First-principles data

Compound	Symmetry	Case	Method	Remark	Result	measured
TiTaNbRu3	Pmm2	-	r2SCAN	-	density of states within about 0.4 eV of the Fermi energy 0.732 states/eV per atom	-
lithium aluminum diselenide	Pna21	-	SevenNet-l3i5+D3(BJ) (machine-learned potential)	-	average volume per atom 22.6 A^3/atom	-
AuAlNI	R3m	-	rev-vdW-DF2	-	average volume per atom 20.5 A^3/atom	-
CoPt2RuSi4	Pm	at 1.5 GPa	PBEsol	-	magnetization M 0.01 μ_B/atom	-
trigonal trimagnesium diarsenide	-	-	PBEsol	-	crystallographic density D_x 3.521 g cm⁻³; ⟨d_NN⟩ 2.665 Å; lattice parameter along the a axis 4.259 Å; cell parameter along the c axis 6.686 Å; As-site bond length averaged over the 7 nearest neighbours 2.753 Å	a = 4.26, c = 6.738 Å (hexagonal high-temperature modification); Mg3As2 (Mn2O3 type, Ia-3): density = 3.148 g/cm³
ordered NiGe0.5Si0.5	Pmm2	+1.6% uniaxial strain along [001]	MACE-MPA-0 (machine-learned potential)	-	average volume per atom 12.4 A^3/atom	-
In4Ga3PAs6	R3m	-0.5% uniaxial strain along [0001]	r2SCAN	-	calculated bandgap 0.25 eV	-
Pd3Ag3Sn2	Pmm2	-2.4% biaxial strain in the (100) plane	r2SCAN	-	density of states within about 0.2 eV of the Fermi energy 0.362 states/eV per atom; average in-plane stress (tensile positive) -4.762 GPa	-
W5Mo2C7	Cm	+1.2% uniaxial strain along [001]	PBE	-	density of states within about 0.4 eV of the Fermi energy 0.178 states/eV per atom; strain-induced change in total energy 2.977 meV per atom; σ (uniaxial, tension positive) 7.472 GPa	-
CdGePCl	P3m1	-	rev-vdW-DF2	-	average volume per atom 22.1 A^3/atom	-
Cd5Ge3O8	Cm	-	rVV10	-	crystallographic density D_x 5.443 g cm⁻³; ⟨d_NN⟩ 2.015 Å; lattice parameter along the a axis 6.196 Å; b lattice parameter 6.146 Å; cell parameter along the c axis 14.55 Å; angle between the a and c axes of the conventional cell 90.83 degrees	-
Ta3Nb3Ru2C4	P-3m1	-2% uniaxial strain along [1-100]	PBE	-	density of states within about 0.4 eV of the Fermi energy 0.566 states/eV per atom; strain-induced change in total energy 5.812 meV per atom; σ (uniaxial, tension positive) -7.076 GPa	-
ordered Hf0.5Ti0.5O2	R-3m	-	vdW-DF	-	orientationally averaged effective hole mass (harmonic average) 0.659 m₀	-
In2SbBi	P4mm	at 6 GPa	revPBE	-	N(E_F) 0.381 states/eV per atom	-
sulphur	P3121	-	PBE+D3(BJ)	-	bulk modulus B_0 16 GPa	S (orthorhombic, Fddd): bulk modulus = 7.7 GPa
ordered CdS0.8Se0.2	I-4m2	-	PBE	doubtful: it includes the strain energy of another functional's geometry	heat of formation -0.64 eV/atom	-
tausonite (strontium titanium oxide)	-	+0.8% uniaxial strain along [111]	PBEsol	without LO-TO splitting	highest optical phonon frequency at Γ 534 cm-1	unstrained SrTiO3 (cubic perovskite, Pm-3m): highest zone-centre phonon = 544 cm⁻¹ (single crystal, 300 K, infrared ellipsometry)
MgZn5P	P4/mmm	-	PBEsol	-	calculated bandgap 0.00 eV	-
CoNb3S6	P6322	+1.5% biaxial strain in the (0001) plane	PBEsol	-	density of states within about 0.4 eV of the Fermi energy 0.511 states/eV per atom; strain-induced change in total energy 5.530 meV per atom; average in-plane stress (tensile positive) 3.796 GPa	-
fluorite-type cobalt disilicide	Fm-3m	-	LDA (VWN)	-	density of states within about 0.2 eV of the Fermi energy 0.351 states/eV per atom; mean carrier speed at the Fermi energy 7.383 10⁵ m/s	-
Sr5ScMn2O10	I4/mmm	-	PBE+U	-	maximum spin magnetic moment on a single atom 3.520 Bohr magnetons	-
zinc blende Si0.5Ge0.5	F-43m	-0.5% biaxial strain in the (001) plane	LDA	-	strain-induced change in total energy 0.511 meV per atom; average in-plane stress (tensile positive) -0.795 GPa	-
InScSTe2	-	sheet	LAK	-	calculated bandgap 0.70 eV	-
Cd6S2SeTe3	Cm	-	PBE0@PBE	-	calculated direct band gap 2.074 eV	-